Crystal & Space group & System & experiment & Theory & Remark & Result \\
\hline
magnesium mercury zinc telluride (MgHgZn$_{2}$Te$_{4}$) & #156 & -1% biaxial strain parallel to (0001) & - & PBEsol & - & wavenumber of the lowest-lying optical phonon at the Brillouin zone centre (negative if imaginary) 22.96 cm⁻¹ \\
AlHI & #71 & same cell size and shape as InHI & - & PBEsol & doubtful & wavenumber of the lowest-lying optical phonon at the Brillouin zone centre (negative if imaginary) -36.06 cm⁻¹ \\
nickel palladium zinc arsenide (NiPdZn$_{2}$As$_{2}$) & #115 & [100] axis strained uniaxially by +0.75% & - & HSE06 & - & V/N 16.2 Å3/atom \\
half-Heusler ZrCoBi & - & [110] axis strained uniaxially by +1% & - & HSE06 & - & calculated direct gap E$_{g}$,dir 2.317 eV \\
BaRaCaTeO$_{6}$ & #216 & - & - & vdW-DF2 & - & V/N 16.3 Å3/atom \\
scandium cobalt iridium boride (ScCoIr$_{2}$B$_{2}$) & #66 & +1% biaxial strain parallel to (010) & - & BLYP & - & density of electronic states g(E) within roughly 0.4 eV on either side of the Fermi level 0.472 states/eV per atom \\
gallium aluminum nitride (GaAl$_{3}$N$_{4}$) & #160 & at 12 GPa & Al0.75Ga0.25N (alloy, wurtzite, P63mc): band gap = 5.25 eV (film, 300 K, deep-UV photoluminescence) & HSE06 & - & calculated direct gap E$_{g}$,dir 4.890 eV \\
RaSrSeTe & #160 & - & - & r2SCAN & - & calculated energy band gap 2.22 eV \\
H2InIBr4 & P1 & - & - & rVV10 & - & Hill shear modulus 4.83 GPa; Hill Young's modulus E$_{H}$ 12.37 GPa; highest phonon frequency at q = 0 for the cell used in the calculation 1988 cm⁻¹; ΔH$_{mix}$ relative to H$_{2}$InI$_{5}$ (P1) and H$_{2}$InBr$_{5}$ (P1) 11.90 meV atom⁻¹; Poisson's ratio (Hill) 0.280 \\
strontium zinc silicide (Sr$_{2}$ZnSi) & #38 & - & - & PBEsol & doubtful & dimensionless electron–phonon coupling λ$_{el}$-ph 0.374; electronic mean free path ℓ at room temperature 3.487 nm \\
Pb$_{4}$S$_{2}$SeTe & #119 & - & - & PET-OMAD-S (machine-learned potential) & without LO-TO splitting & highest optical phonon frequency at Γ 187 cm⁻¹ \\
BiSbOS$_{2}$ & #129 & +1.5% biaxial strain parallel to (001) & - & HSE06+D3(BJ) & - & calculated energy band gap 0.60 eV \\
gallium scandium aluminum nitride (GaScAl$_{2}$N$_{4}$) & #8 & - & - & AM05 & doubtful: it includes the strain energy of another functional's geometry & formation energy from the elements -1.26 eV/atom \\
Cs$_{2}$HgGeCl$_{6}$ & #225 & - & - & vdW-DF3-opt2 & without LO-TO splitting & highest optical phonon frequency at Γ 242 cm⁻¹ \\
Hf2Rh2AsP & P-4m2 & - & - & MS2 & - & calculated direct gap E$_{g}$,dir 0.675 eV \\
barium magnesium copper phosphide (Ba$_{3}$Mg$_{2}$Cu$_{2}$P$_{4}$) & #164 & - & - & PBEsol & - & calculated energy band gap 0.00 eV \\